First-principles data

When S incorporated on the O sublattice (SO) in BiBa2KO (space group No. 10) (site fraction 1/6) is calculated with DFT-r2SCAN, the lattice constant a is 5.377 Å, the lattice constant b is 5.544 Å, the lattice constant c is 5.535 Å, the mean distance from the doped site to its 6 nearest neighbours is 2.949 Å and the change in volume per atom is 4.755 %.
When ordered GaAs0.75Sb0.25 (space group No. 8) is calculated with DFT-r2SCAN, the lattice constant a is 7.088 Å, the lattice constant b is 4.092 Å and the lattice constant c is 26.88 Å.
We ran DFT-HSE06 on TaTlFr2O4 (space group No. 44) and found that its lattice constant a is 6.416 Å, its lattice constant b is 9.304 Å and its lattice constant c is 7.118 Å.
We ran DFT-r2SCAN on InBi (space group P-6m2) and found that its lattice constant a is 3.475 Å, its lattice constant c is 5.621 Å, its density is 9.149 g/cm³, its mean distance to the nearest neighbour is 3.453 Å and its shortest distance between two atoms is 3.453 Å.
When Ga substituting for Al (next to 2 Al) in Y3CuAl3 (space group P-1) (1 in 12) is calculated with DFT-r2SCAN, the lattice constant a is 4.403 Å, the lattice constant b is 5.803 Å, the lattice constant c is 13.61 Å, the mean distance from the doped site to its 2 nearest neighbours is 2.610 Å and the change in volume per atom is -0.577 %.
We ran DFT-r2SCAN on W incorporated on the Si sublattice (WSi) (site 1 of 5) in silicon carbide (space group No. 156) (site fraction 1/20) and found that its lattice constant a is 3.095 Å, its lattice constant c is 12.69 Å, its mean distance from the doped site to its 4 nearest neighbours is 2.021 Å and its change in volume per atom is 2.007 %.
When P incorporated on the S sublattice (PS) (site 5 of 8) in ordered Mg0.375Zn0.625S (space group No. 156) (site fraction 1/24) is calculated with DFT-r2SCAN, the lattice constant a is 3.874 Å, the lattice constant c is 25.60 Å, the mean distance from the doped site to its 4 nearest neighbours is 2.499 Å and the change in volume per atom is 0.475 %.
When Ga incorporated on the Zn sublattice (GaZn) in Cr3Zn2O8 (space group No. 12) (site fraction 1/4) is calculated with DFT-r2SCAN, the lattice constant a is 10.05 Å, the lattice constant b is 5.823 Å, the lattice constant c is 4.980 Å, the mean distance from the doped site to its 4 nearest neighbours is 1.876 Å and the change in volume per atom is -0.506 %.
We ran DFT-HSE06 on strontium thiogallate (space group No. 66) and found that its lattice constant a is 6.035 Å, its lattice constant b is 10.53 Å and its lattice constant c is 10.58 Å.
When S substituting for O (site 2 of 4) in UI2O8 (space group P21/c) (1 in 32) is calculated with DFT-PBEsol, the lattice constant a is 4.154 Å, the lattice constant b is 15.99 Å, the lattice constant c is 5.883 Å, the mean distance from the doped site to its nearest neighbour is 2.324 Å and the change in volume per atom is 2.368 %.
When Si incorporated on the Ga sublattice (SiGa) (site 2 of 3) in AlGa3As2Sb2 (space group No. 1) (site fraction 1/12) is calculated with DFT-r2SCAN, the lattice constant a is 4.193 Å, the lattice constant b is 7.265 Å, the lattice constant c is 7.254 Å, the mean distance from the doped site to its 4 nearest neighbours is 2.528 Å and the change in volume per atom is 0.279 %.
When cesium hexachlorotantalate (space group No. 12) is calculated with DFT-HSE06, the lattice constant a is 10.77 Å, the lattice constant b is 7.734 Å, the lattice constant c is 8.370 Å, the density is 3.033 g/cm³, the mean distance to the nearest neighbour is 2.522 Å and the mean distance from Ta to its 6 nearest neighbours is 2.352 Å.
We ran DFT-r2SCAN on SnGe5SSe5 (space group Pm) and found that its lattice constant a is 6.825 Å, its lattice constant b is 3.936 Å and its lattice constant c is 10.72 Å.
We ran DFT-r2SCAN on titanium monosulfide (space group No. 187) and found that its lattice constant a is 3.267 Å, its lattice constant c is 3.216 Å, its density is 4.465 g/cm³, its mean distance to the nearest neighbour is 2.478 Å and its mean distance from Ti to its 6 nearest neighbours is 2.478 Å. In the lab, TiS (P-6m2) shows a = 3.287, c = 3.21 Å (powder). In the lab, TiS (rhombohedral, high temperature form) shows a density of 4.5 g/cm³.
When Re incorporated on the Nb sublattice (ReNb) (7-fold site) in Nb5Se4 (space group No. 87) (site fraction 1/15) is calculated with DFT-r2SCAN, the lattice constant a is 9.899 Å, the lattice constant c is 3.462 Å, the mean distance from the doped site to its 7 nearest neighbours is 2.668 Å and the change in volume per atom is -0.492 %.
When ordered Ga0.5Al0.5P (space group No. 10) is calculated with DFT-HSE06, the lattice constant a is 6.679 Å, the lattice constant b is 3.858 Å, the lattice constant c is 6.843 Å, the density is 3.159 g/cm³, the mean distance to the nearest neighbour is 2.297 Å and the β of the conventional cell is 109.0 °.